DFT results

InPS3 [Immm, no. 71] was studied in PET-OMAD-S (machine-learned potential), where its volume equals 22.8 Å³/atom.
Ag4Cu [Fmmm] was studied in MACE-MPA-0 (machine-learned potential), where its volume equals 16.8 Å³/atom.
Within PET-OMat-S (machine-learned potential), ordered NiGa0.5Al0.5 [P63/mmc, no. 194] is found to have a volume of 13.0 Å³/atom.
Cd2HgZnSe3S [Pmm2] was studied in SevenNet-l3i5 (machine-learned potential), where its volume equals 27.5 Å³/atom.
ordered ScAl0.5Ga0.5 [Amm2, no. 38] was studied in LDA, where its volume equals 18.6 Å³/atom.
Co2VSi3 [P-4m2, no. 115] was studied in PET-OMat-S (machine-learned potential), where its volume equals 13.1 Å³/atom.
Within r2SCAN, Zr2N2O [I4/mmm] (-0.8% biaxial strain in the (001) plane) is found to have a volume of 17.7 Å³/atom.
TaHfMoS6 [P3m1, no. 156] was studied in r²SCAN+D3(BJ), where its volume equals 19.6 Å³/atom.
When unstrained WS2 (P63/mmc) is measured, the volume is 17.68 Å³/atom (diffraction). Within r²SCAN+D3(BJ), 2H-tungsten disulfide (uniaxial [11-20] strain of +0.75%) is found to have a volume of 18.1 Å³/atom.
ScIn2AlN4 [Amm2, no. 38] (under 12 GPa) was studied in PBEsol, where its volume equals 12.9 Å³/atom.
ordered InP0.4As0.6 [I-4m2, no. 119] was studied in PBEsol, where its volume equals 27.0 Å³/atom.
NaInSnF6 [P312] was studied in PBEsol, where its volume equals 18.1 Å³/atom.
Mg4AlNbO8 [F-43m, no. 216] was studied in LAK, where its volume equals 10.5 Å³/atom.
VCrNi8 [P4/m, no. 83] was studied in HSE06, where its volume equals 10.6 Å³/atom.
Ta2NbW5 [Pmm2, no. 25] was studied in PBEsol, where its volume equals 16.6 Å³/atom.
When Ca2NH (Fd-3m) is measured, the volume is 16.28 Å³/atom (293 K, diffraction). Within B3PW91, Ca2NH (calcium nitride hydride) [P-3m1, no. 164] is found to have a volume of 16.4 Å³/atom.
Sn5GeSi3C [Cm] was studied in SOGGA, where its volume equals 24.3 Å³/atom.
Cs2SeN2 [R-3m, no. 166] was studied in PBEsol, where its volume equals 29.5 Å³/atom.
Within MACE-MPA-0 (machine-learned potential), Ti2ZnGa [I4/mmm, no. 139] is found to have a volume of 15.6 Å³/atom.
Within PET-MAD-S 1.6 (machine-learned potential), V2TaIr [P42/mmc, no. 131] is found to have a volume of 14.9 Å³/atom.
InBiO2 [R-3m, no. 166] was studied in PBEsol, where its volume equals 16.7 Å³/atom.
Within SevenNet-0 (machine-learned potential), ordered Sn0.25Si0.375Ge0.375 [Pm, no. 6] (uniaxial [001] strain of +2%) is found to have a volume of 25.2 Å³/atom.
Within LDA, ZrS3 (zirconium trisulfide) [P21/m, no. 11] (uniaxial [010] strain of -3%) is found to have a volume of 19.1 Å³/atom.
Within MACE-MPA-0 (machine-learned potential), CuPd3Ni4 [R-3m, no. 166] is found to have a volume of 12.9 Å³/atom.